DFT results

Nb10CoRh [C2/m], (100)-plane biaxial strain: +1.5% by PET-OMat-S (machine-learned potential) -> V/N 17.5 Å^3/atom
LaNaOS [P4/nmm] by BEEF-vdW -> V/N 20.4 Å^3/atom
K2NaIrF6 [Fm-3m] by DFT (PBEsol) -> V/N 14.8 Å^3/atom
Ta4CoSi [I422] by DFT (PBEsol) -> V/N 15.5 Å^3/atom
RhAl3 [P63/mmc] by TPSS -> V/N 15.3 Å^3/atom
B2 CaO by DFT (LDA) -> V/N 11.6 Å^3/atom [lab value: CaO (Fm-3m): volume 13.92 Å³/atom (298 K, diffraction)]
CaHN [Ama2] by r²SCAN+rVV10 -> V/N 10.9 Å^3/atom
MgIr2Ga [P4/mmm], (100)-plane biaxial strain: -0.75% by DFT (PBEsol) -> V/N 13.8 Å^3/atom
In2Ga4AsP3Sb2 [C2] by DFT (r2SCAN) -> V/N 25.1 Å^3/atom
Sr3Ti2ZrO9 [P-3m1] by DFT (r2SCAN) -> V/N 12.7 Å^3/atom
CeCoGe3 [I4mm], under uniaxial strain of +1% in the [100] direction by r²SCAN+SOC -> V/N 17.9 Å^3/atom [lab value: unstrained CeCoGe3 (I4mm): volume 18.34 Å³/atom (diffraction)]
BAl4Sb5 [I-4] by DFT (PBEsol) -> V/N 26.5 Å^3/atom
In2Al2SSe3 [Cm] by DFT (LDA) -> V/N 25.1 Å^3/atom
Mg2AuNi [P4/mmm] by TPSS -> V/N 15.8 Å^3/atom
CaSiTeO6 [P-6c2], under uniaxial strain of +1.5% in the [0001] direction by DFT (r2SCAN) -> V/N 12.1 Å^3/atom
Sr2Cu2ZrSe5 [C2/m] by DFT (PBEsol) -> V/N 22.4 Å^3/atom